Computed values

α-Sn in Fd-3m / PW91 / Poisson's ratio ν_H in the Hill approximation: 0.264 / calculated Vickers hardness (empirical relation): 3.112 GPa / polycrystalline longitudinal sound velocity: 3.446 km/s / v_t (polycrystal): 1.951 km/s / Debye temperature from elastic constants: 194.9 K [experimental value: Debye temperature = 210 K (gray, calorimetric, low-temperature limit); Sn (I41/amd): Poisson's ratio = 0.33 (293 K, annealed), Vickers hardness = 5 kgf/mm², longitudinal speed of sound = 3380 m/s (293 K), transverse speed of sound = 1.67 km/s (polycrystal, 295 K)]
Cs2WI6 in Fm-3m / GGA-PBEsol / Poisson's ratio ν_H in the Hill approximation: 0.279 / polycrystalline longitudinal sound velocity: 1.950 km/s / v_t (polycrystal): 1.079 km/s / Debye temperature from elastic constants: 105.2 K
vacancy-ordered double perovskite Cs₂SnCl₆ in Fm3̄m, cubic / GGA-PBE / Poisson's ratio ν_H in the Hill approximation: 0.278 / polycrystalline longitudinal sound velocity: 2.426 km/s / v_t (polycrystal): 1.345 km/s / Debye temperature from elastic constants: 138.3 K
β1-Ni₃Si / PW91 / Poisson's ratio ν_H in the Hill approximation: 0.293 / polycrystalline longitudinal sound velocity: 6.633 km/s / v_t (polycrystal): 3.589 km/s / Debye temperature from elastic constants: 539.3 K
cubic Laves phase Au₂Pb / r²SCAN / Poisson's ratio ν_H in the Hill approximation: 0.399 / polycrystalline longitudinal sound velocity: 2.845 km/s / v_t (polycrystal): 1.169 km/s / Debye temperature from elastic constants: 141.1 K [experimental value: Au2Pb (orthorhombic distorted Laves phase, Pbcn): Debye temperature = 139.6 K (single crystal, calorimetric, specific heat)]
GeTiO₃ in Pm3̄m, cubic / GGA-PBE / Poisson's ratio ν_H in the Hill approximation: 0.301 / polycrystalline longitudinal sound velocity: 7.797 km/s / v_t (polycrystal): 4.163 km/s / Debye temperature from elastic constants: 609.8 K
NaCl-type CeS / GGA-PBE / Poisson's ratio ν_H in the Hill approximation: 0.258 / polycrystalline longitudinal sound velocity: 4.950 km/s / v_t (polycrystal): 2.827 km/s / Debye temperature from elastic constants: 328.6 K
CdS in F4̄3m, cubic, on the lattice of CdSe / GGA-PBE / Poisson's ratio ν_H in the Hill approximation: 0.230 / polycrystalline longitudinal sound velocity: 3.576 km/s / v_t (polycrystal): 2.117 km/s / Debye temperature from elastic constants: 225.1 K [experimental value: unstrained CdS (P63mc): longitudinal speed of sound = 4.5 km/s (single crystal, 300 K, piezoelectrically active mode), transverse speed of sound = 1.8 km/s (300 K), Debye temperature = 219 K; unstrained CdS (hexagonal, P63mc): Poisson's ratio = 0.38 (polycrystal, 293 K)]
Li₂LaAl in Fm3̄m, cubic / GGA-PBE / Poisson's ratio ν_H in the Hill approximation: 0.242 / polycrystalline longitudinal sound velocity: 4.597 km/s / v_t (polycrystal): 2.681 km/s / Debye temperature from elastic constants: 319.5 K
cubic ZnZrF₆ / GGA-PBE / Poisson's ratio ν_H in the Hill approximation: 0.336 / polycrystalline longitudinal sound velocity: 5.953 km/s / v_t (polycrystal): 2.960 km/s / Debye temperature from elastic constants: 385.2 K
FeSi-type OsSi in P2₁3, cubic / PW91 / Poisson's ratio ν_H in the Hill approximation: 0.324
zinc-blende GaAs / MS2 / Poisson's ratio ν_H in the Hill approximation: 0.250 / calculated Vickers hardness (empirical relation): 6.731 GPa / polycrystalline longitudinal sound velocity: 5.058 km/s / v_t (polycrystal): 2.921 km/s / Debye temperature from elastic constants: 339.6 K [experimental value: Poisson's ratio = 0.24, Knoop hardness = 7.35 GPa (Knoop microindentation), longitudinal speed of sound = 5.24 km/s, transverse speed of sound = 3.35 km/s (300 K), Debye temperature = 344 K (0 K)]
rock-salt MgS in Fm-3m / AM05 / Poisson's ratio ν_H in the Hill approximation: 0.215 / polycrystalline longitudinal sound velocity: 7.465 km/s / v_t (polycrystal): 4.500 km/s / Debye temperature from elastic constants: 571.3 K
zinc-blende SnC in F-43m / GGA-PBEsol / Poisson's ratio ν_H in the Hill approximation: 0.232 / calculated Vickers hardness (empirical relation): 13.26 GPa / polycrystalline longitudinal sound velocity: 6.077 km/s / v_t (polycrystal): 3.592 km/s / Debye temperature from elastic constants: 470.7 K
BaTiO3 in Pm-3m, on the lattice of BaTaO3 / r²SCAN / Poisson's ratio ν_H in the Hill approximation: 0.204 / polycrystalline longitudinal sound velocity: 6.738 km/s / v_t (polycrystal): 4.110 km/s / Debye temperature from elastic constants: 564.3 K [experimental value: unstrained BaTiO3 (P4mm): Poisson's ratio = 0.34 (296 K), longitudinal speed of sound = 5.5 km/s, transverse speed of sound = 3.16 km/s (ceramic, poled, 90° cut to poling axis)]
cubic AlP / TPSS / Poisson's ratio ν_H in the Hill approximation: 0.263 / calculated Vickers hardness (empirical relation): 7.290 GPa / polycrystalline longitudinal sound velocity: 8.037 km/s / v_t (polycrystal): 4.557 km/s / Debye temperature from elastic constants: 549.4 K [experimental value: microindentation hardness = 5.5 GPa, Debye temperature = 687 K (300 K)]